DFT results

AuH4NS4W (space group I-4); SCAN+rVV10; hole mass (harmonic mean over directions) 2.214 m_e
As3Ga5InSb3 (space group P3m1); N12; shear modulus (Hill average) 32.85 GPa; Young's modulus (Hill average) 82.15 GPa; elastic constant C11 102.7 GPa; elastic constant C12 34.29 GPa; elastic constant C13 26.88 GPa; elastic constant C33 112.2 GPa
Hf2S2Se4Sn (space group P3m1), +1.5% biaxial strain parallel to (0001); HISS; calculated smallest direct gap 2.417 eV
Al7P4Sb3 (space group R3); SevenNet-l3i5 (machine-learned potential); shear modulus (Hill average) 30.64 GPa; Young's modulus (Hill average) 78.97 GPa; elastic constant C11 107.4 GPa; elastic constant C12 42.24 GPa; elastic constant C13 37.27 GPa; elastic constant C33 112.1 GPa
CsGaTe2 (space group C2); SOGGA; volume 44.9 Å³/atom [experimental value: CsGaTe2 (C2/c): volume 38.40 Å³/atom (diffraction)]
Ca2PtSe (space group P4/mmm); hybrid DFT (HSE06); calculated band gap 1.57 eV
AlAs4NSb4 (space group I-4); rev-vdW-DF2; density of states within about 0.2 eV of the Fermi level 0.178 states/eV per atom
SC16 gallium(III) arsenide, +1% uniaxial strain parallel to [001]; r2SCAN50; volume 20.5 Å³/atom [experimental value: unstrained GaAs (F-43m): volume 22.59 Å³/atom (diffraction)]